CdZnTe2 in P3m1, P-for-Te substitution (next to 3 Cd and 1 Zn), on 1 of 18 sublattice sites / DFT (PBEsol) / unit cell dimension a 4.384 Å / c 7.298 Å / mean distance between the dopant and its 4 nearest neighbours 2.438 Å / per-atom volume change ΔV/V0 -2.040 %
Zn3HgCd4Te8 in C2 / PBEsol+D3(BJ) (remark: doubtful: it includes the strain energy of another functional's geometry) / ΔHf -0.16 eV/atom
SnSi2 in P3m1, neutral Si vacancy defect (next to 1 Si and 3 Sn), 24-atom host supercell, Sn-rich regime / DFT (PBEsol) (remark: doubtful) / defect formation enthalpy ΔHf 1.64 eV
B1 ZrN, neutral Zr vacancy defect, 32-atom host supercell, Zr-rich regime / r2SCAN meta-GGA (remark: doubtful) / defect formation enthalpy ΔHf 2.94 eV
GeSi5N8 in Pm, neutral Si vacancy (site 2 of 5), 28-atom cell / DFT (PBEsol) (remark: doubtful: the moment doesn't fit the electron count, so bands are partly filled on this k-mesh) / net spin magnetization integrated over the cell 2.23 Bohr magnetons / largest local spin magnetic moment μ_spin 0.345 Bohr magnetons
LuSc3Os8 in P3m1 / PET-OMat-S (machine-learned potential) / ΔHf -0.39 eV/atom
KBe2BO3F2 in R32, neutral interstitial O, 36-atom simulation cell / DFT (PBE) / calculated largest spacing between adjacent energy levels near the Fermi level 3.889 eV / calculated E_gap (HOMO-LUMO) 3.889 eV [experiment: undoped KBe2BO3F2 (R32): optical gap = 8.45 eV (UV absorption edge)]
KRb2Ti3P3Br6 in P-62m / DFT (PBE) (remark: doubtful: it includes the strain energy of another functional's geometry) / ΔHf -1.06 eV/atom
AgP2 (0 0 1) in P21/c, film 10.7 angstroms in thickness / DFT (PBEsol) / electron affinity (EA) 5.10 eV
Ga4P3N in P-43m / DFT-LDA (remark: doubtful) / mean density of states in a window of roughly ±0.4 eV centred on EF 0.042 states/eV per atom
Zr6C5N in P-3m1, neutral Zr vacancy defect (site 3 of 3), 36-atom cell, μi = μi(pure element) / DFT (PBEsol) / defect formation enthalpy ΔHf 9.77 eV
GaAlN2 in P3m1, neutral Cu interstitial defect, in-plane strain: +2% biaxial, plane: (0001), cell size: 32 atoms, μi = μi(pure element) / DFT (PBE) / defect formation enthalpy ΔHf 5.71 eV
CdZn (11-20) in P-6m2, film 7.3 angstroms in thickness / PW91 / electron work function 4.08 eV
AgCu5I6 in Pm / r2SCAN meta-GGA (remark: doubtful: it includes the strain energy of another functional's geometry) / ΔHf -0.33 eV/atom
Sb2S2BrI in Pmn21, sheet, 1 layer / PBEsol+D3 / calculated Eg 1.74 eV
LaYO3 (11-20) in P-3m1, film 3.8 angstroms in thickness / HSE06 hybrid DFT / calculated min. direct gap 3.954 eV